DFT results

According to GGA-PBE, monoclinic InGaAlSb2As (Pm) (remark: doubtful: it includes the strain energy of another functional's geometry) has an energy of mixing from InGaAlAs3 and InGaAlSb3 in the Pm structure of 29.60 meV/atom.
At the r2SCAN+D3(BJ)-ATM level, the tetragonal TiAgAl2(110) surface (P4/mmm) (thickness t = 10.2 Å) shows a work function of 4.4 eV.
At the LDA level, a (111) slab of metallic rhodium (roughly 11 Å in thickness, outermost Rh sites occupied by Pd) shows a density of states within about 0.2 eV of the Fermi level of 1.335 states/eV per atom.
According to HSE06@PBE, the 4H-zinc(II) selenide(10-10) surface (thickness t = 10.4 Å) has a computed band gap of 2.4 eV. As measured, bulk ZnSe (cubic, F-43m) has a band gap of 2.8 eV.
According to r²SCAN, N substituting for O (next to 3 Mg and 1 Zn) in Mg2Zn3O5 (Imm2) (20% N) (remark: doubtful) has a largest spin moment on one atom of 0.591 μB.
According to GGA-PBE, the hexagonal SnSiC2(10-10) surface (P63mc) (thickness t = 11.6 Å) has a work function of 5.0 eV.
At the GGA-PBEsol level, the vacancy-ordered double perovskite cesium titanium(IV) chloride(111) surface (thickness t = 5.9 Å) shows a mean distance to the nearest neighbour of 2.601 Å, a distance between the film's outermost nuclei of 2.708 Å and a shortest distance between two atoms of 2.345 Å.
At the HSE06 level, the trigonal GaAlAsSb(11-20) surface (P3m1) (thickness t = 4.2 Å) shows a computed band gap of 2.3 eV.
At the GGA-PBEsol level, a substitutional nitrogen impurity at the carbon site (site 1 of 4) in trigonal SnSi3C4 (P3m1) ((0001) biaxial strain ε_∥ = -1.5% (ordered-cell indexing), 1 of 16 sublattice sites) shows a substitution energy of -0.2 eV.
At the MACE-MPA-0 (machine-learned potential) level, IrCuAl4 (I422) shows an elastic constant C44 of 55.35 GPa.
According to LDA, monoclinic RuRh (C2) has a density of states within about 0.2 eV of the Fermi level of 0.933 states/eV per atom.
According to LDA, a substitutional carbon impurity at the germanium site (site 3 of 6) in trigonal SiGe (P3m1) (1 out of 18) has a lattice constant a of 3.834 Å, a lattice constant c of 18.99 Å, a mean distance from the doped site to its 4 nearest neighbours of 1.976 Å and a change in volume per atom of -3.627 %.
According to GGA-PBE, a substitutional zirconium impurity at the titanium site (next to 3 Ge and 7 Si) in monoclinic Ti2GeSi3 (C2) (1 out of 12) has a substitution energy of 0.1 eV.
At the r²SCAN level, the (001) surface of TiO2(B) (C2/m) (12.5 Å film) shows an electron affinity of 4.3 eV. Experimentally, TiO2 (phase not stated) has an electron affinity of 3.9 eV.
According to GGA-PBE, a neutral missing tantalum atom in M'-yttrium orthotantalate (24-atom supercell) has a computed widest gap near the Fermi level of 3.032 eV and a computed gap between filled and empty levels of 0.000 eV. In experiments on YTaO4 (P2/c), the optical gap is 5.1 eV (at an unstated temperature, from absorption and luminescence, on a powder).
According to GGA-PBEsol, a (110) film of CaTe (about 9 Å thick, with Cd for the outermost Ca) has a mean distance to the nearest neighbour of 2.926 Å, a height between the outermost atoms of 6.984 Å and a distance from a replaced site to the nearest atom of the rest of the film of 2.843 Å.